Computed values

Stillinger-Weber (force field) gives ordered Cd0.5Zn0.5S [R3m, No. 160] (-1.5% biaxial strain in the (10-10) plane) an energy relative to the unstrained cell of 4.847 meV/atom and a mean in-plane stress, positive in tension of -2.384 GPa.
PET-OMat-S (machine-learned potential) predicts that Mg2GeSiP4 [I-4, No. 82] (at 10 GPa) has a volume of 18.5 Å³ per atom.
PW91 gives MgAg3 [I4/mmm, No. 139] a density of states within about 0.2 eV of the Fermi level of 0.285 states/eV per atom and a mean Fermi velocity of 13.09 10⁵ m/s.
rSCAN gives a two-dimensional crystal of MoSSe (-1% biaxial strain in its plane) an electron affinity of 4.12 eV.
LDA predicts that TaWMoP3 [P3m1, No. 156] (+1.5% uniaxial strain along [0001]) has a theoretical band gap of 0.00 eV.
PBEsol predicts that ordered In0.75Al0.25Sb [R3m, No. 160] has a volume of 33.3 Å³ per atom.
r2SCAN predicts that ordered Hf0.5Zr0.5S2 [R-3m, No. 166] has a volume of 19.5 Å³ per atom.
In the lab, CdTe (F-43m) shows a volume of 34.01 Å³/atom (diffraction). LDA gives hexagonal cadmium telluride a volume of 33.5 Å³ per atom.
PBE predicts that TiFe3Co2 [Cmmm, No. 65] (-1% biaxial strain in the (010) plane) (remark: doubtful) has a density of states within about 0.2 eV of the Fermi level of 0.765 states/eV per atom, a spin polarisation near the Fermi level of -43.95 %, a largest spin moment on one atom of 2.416 μB, an energy relative to the unstrained cell of 2.648 meV/atom and a mean in-plane stress, positive in tension of -3.275 GPa.
Experimentally, unstrained Fe0.5Pd0.5 (alloy, Fm-3m) has a saturation moment per atom of 1.604 μB. PBEsol predicts that iron palladium [P63/mmc, No. 194] (+5.4% shear strain between [1-100] and [0001]) has a net moment of 1.57 μB per atom.
rVV10 gives TlSbSTe [Pmm2, No. 25] an energy of formation of -0.16 eV per atom.
In experiments on CoSi (FeSi type, P213), the density is 6.592 g/cm³ (X-ray). PBEsol predicts that cobalt monosilicide [Pmmn, No. 59] has a lattice constant a of 2.705 Å, a lattice constant b of 3.393 Å, a lattice constant c of 4.742 Å, a density of 6.640 g/cm³, a mean distance to the nearest neighbour of 2.322 Å and a shortest distance from Co to another atom of 2.322 Å.
PBEsol gives Hf2ZrSnO8 [P1, No. 1] (+2.4% uniaxial strain along [001]) a mean electron mass of 1.37 electron masses.
PBE predicts that BaSrNb2O6 [P4/mmm, No. 123] (+1% biaxial strain in the (100) plane) has a density of states within about 0.2 eV of the Fermi level of 0.264 states/eV per atom and a mean in-plane stress, positive in tension of 3.632 GPa.
PBEsol gives InScS3 [P63/mmc, No. 194] (remark: without LO-TO splitting) a top optical phonon of 412 cm⁻¹.
SevenNet-0 (machine-learned potential) predicts that ZrWN2 [P-6m2, No. 187] has an energy of formation of -0.94 eV per atom.
PET-MAD-S 1.6 (machine-learned potential) predicts that K2AgAs [P63/mmc, No. 194] has a lowest optical phonon at the zone centre (negative if imaginary) of 35.58 cm⁻¹.
rev-vdW-DF2 gives PbSnAs2 [R3m, No. 160] (remark: doubtful: the gap is so narrow that the bands may be crossed or inverted) a theoretical smallest direct gap of 0.207 eV.
PBEsol gives Ag2CuSn [Pmn21, No. 31] (+1.6% biaxial strain in the (100) plane) a lattice constant a of 4.520 Å, a lattice constant b of 5.056 Å, a lattice constant c of 5.952 Å, a density of 9.719 g/cm³, a mean distance to the nearest neighbour of 2.800 Å and a shortest distance from Cu to its first shell of neighbours of 2.791 Å.
SevenNet-0 (machine-learned potential) gives silica [C2, No. 5] (+2.4% shear strain between [100] and [010]) an energy relative to the unstrained cell of 0.468 meV/atom and a shear stress of 0.362 GPa.
PET-OMat-S (machine-learned potential) predicts that Fe4Ni [Fmmm, No. 69] (remark: without LO-TO splitting) has a top optical phonon of 295 cm⁻¹.
r2SCAN predicts that Eu3PBi [P-6m2, No. 187] has a density of states within about 0.2 eV of the Fermi level of 0.555 states/eV per atom, a spin polarisation near the Fermi level of 97.09 % and a largest spin moment on one atom of 6.823 μB.
PET-OMAD-S (machine-learned potential) gives GaTaC2 [P3m1, No. 156] an elastic constant C44 of 36.02 GPa, a Poisson's ratio (Hill average) of 0.357, a longitudinal speed of sound in a polycrystal of 5.162 km/s, a transverse speed of sound in a polycrystal of 2.437 km/s and an elastic Debye temperature of 343.9 K.
SCAN gives Co2Ni2SiGe [Pm, No. 6] (+1.5% uniaxial strain along [001]) a density of states within about 0.4 eV of the Fermi level of 0.703 states/eV per atom.